Within PBEsol+U, CaCuO2 (Pmmn) is found to have a theoretical bandgap energy of 1.25 eV. In experiments on CaCuO2 (P4/mmm), the band gap is 1.5 eV.
Within DFT-PBEsol, K2PdH3Cl (Amm2, no. 38) is found to have a theoretical bandgap energy of 2.24 eV.
Within DFT-HSE06, ordered K0.5Rb0.5CuC2 (P4/mmm, no. 123) is found to have a theoretical bandgap energy of 3.03 eV.
Hf3SSe2Te3 (P3m1, no. 156) (-0.8% biaxial strain in the (0001) plane) was studied in DFT (LDA), where its theoretical bandgap energy equals 0.00 eV.
Sr3Mn2O5 (Cmmm) was studied in DFT-r2SCAN, where its theoretical bandgap energy equals 0.00 eV.
Within GW (G0W0 from PBE), ordered CdS0.5Se0.5 (P3m1, no. 156) is found to have a theoretical bandgap energy of 1.52 eV.
Sr4Zr4O11 (Amm2, no. 38) was studied in DFT-r2SCAN, where its theoretical bandgap energy equals 0.48 eV.
La3Al15Ge5O37 (Cc, no. 9) was studied in HISS, where its theoretical bandgap energy equals 5.09 eV.
ordered K0.5Rb2.5AgBr2 (C2/m, no. 12) (-2.25% uniaxial strain along [100], other dimensions held) was studied in DFT-PBEsol, where its theoretical bandgap energy equals 1.96 eV.
Within DFT-PBEsol, GeSe (P63/mmc) (-1.2% biaxial strain in the (10-10) plane) is found to have a theoretical bandgap energy of 0.00 eV. As measured, unstrained GeSe (Pnma) has a band gap of 1.13 eV (single crystal, room-temperature absorption).
Within TPSS, AlB4N5 (I-4) (+3% uniaxial strain along [001]) is found to have a theoretical bandgap energy of 3.73 eV.
ordered TiBr2.5Cl0.5 (Amm2, no. 38) was studied in SOGGA (remark: doubtful: the gap is so narrow that the bands may be crossed or inverted), where its theoretical bandgap energy equals 0.12 eV.
GeAs4STe6 (P-3m1, no. 164) (+0.5% biaxial strain in the (0001) plane) was studied in SCAN+rVV10, where its theoretical bandgap energy equals 0.35 eV.
MgAu2SiTe4 (I-42m) was studied in PBE0, where its theoretical bandgap energy equals 1.29 eV.
Within vdW-DF, PtO2 (Pa-3, no. 205) is found to have a theoretical bandgap energy of 0.00 eV. In experiments on PtO2 (P-3m1), the band gap is 1.3 eV (film, optical).
Within DFT-HSE06, Mg3MoO6 (R3, no. 146) is found to have a theoretical bandgap energy of 3.82 eV.